Calculated properties

Formula; Space group; Case; Method; Formation energy [eV/atom]; experiment
Ca24Mg7PdO32; C2/m; -; PBE0; -2.8; -
Heusler Co2TiSn; Fm-3m; -; r2SCAN; -0.4; formation enthalpy = -154 kJ/mol (powder, 298 K, high-temperature direct synthesis calorimetry)
Co4Ni15Zn; P4/mmm; -; r2SCAN; 0.0; -
CaBe2N2; I4/mcm; -; r2SCAN; -1.2; -
HfAs2O7; Cc; -; r2SCAN; -2.0; -
GdLuO3; R-3; -; r2SCAN; -3.7; -
Mg2Hf2HgB7; P-3m1; -; r2SCAN; -0.6; -
LiTi2Ta6Nb10C15S6; P-31m; -; r2SCAN; -0.9; -
Ag7BeCdIn23As16Se16; P1; -; HSEsol; -0.4; -
Ba2Be2HfO6; C2/m; -; r2SCAN; -3.2; -
La17GdO24Cl6; P2/m; -; r2SCAN; -3.6; -
ReB; P-6m2; -; r2SCAN; -0.3; -
Si2O; R-3m; -; r2SCAN; -1.1; -
Li5Mo7Si4N18; P3m1; -; PBEsol; -0.8; -
RuTa4N3; P-6m2; -; r2SCAN; -1.0; -
Rh4GaGeAs2; Pm; -; r2SCAN+rVV10; -0.6; -
MgFeIr2; P4/mmm; -; r2SCAN; -0.3; -
Mn9Pd10Ge8; R3; -; r2SCAN; -0.4; -
FeGaBSe4; I-4; -; r2SCAN; -0.4; -
Ca4H5(NH)(NH2); Pmc21; -; r2SCAN; -0.6; -
InNb2O5; Pnma; -; r2SCAN; -2.4; -
MoOsB2; P-6m2; -; r2SCAN; -0.2; -
Co3Rh; C2/m; NSP calculation; r2SCAN; 0.5; -
MnAlSi; P4/nmm; -; r2SCAN; -0.3; -
Th3O4Te2; I4/mmm; -; r2SCAN+rVV10; -3.4; -
Sr11CaSi4Se10; P2_1/m; -; r2SCAN; -1.9; -
GaPO4; P2_1/c; NSP calculation; r2SCAN+rVV10; -2.3; GaPO4 (trigonal, P3121): formation enthalpy = -1413 kJ/mol
Zr3Pt2CuIn2Sb; Amm2; -; r2SCAN; -0.7; -
Zn(N3)2; P2_1/c; -; r2SCAN+rVV10; 0.4; Zn(N3)2 (phase not stated): formation enthalpy = 0.322 eV/atom (298.15 K)
La2Th2Ge3; I2_13; -; r2SCAN; -0.8; -
Cr2GeC; Pmmn; -; r2SCAN; 0.1; -
LiBa2AgSe2F2; P-4m2; -; HSE06; -2.4; -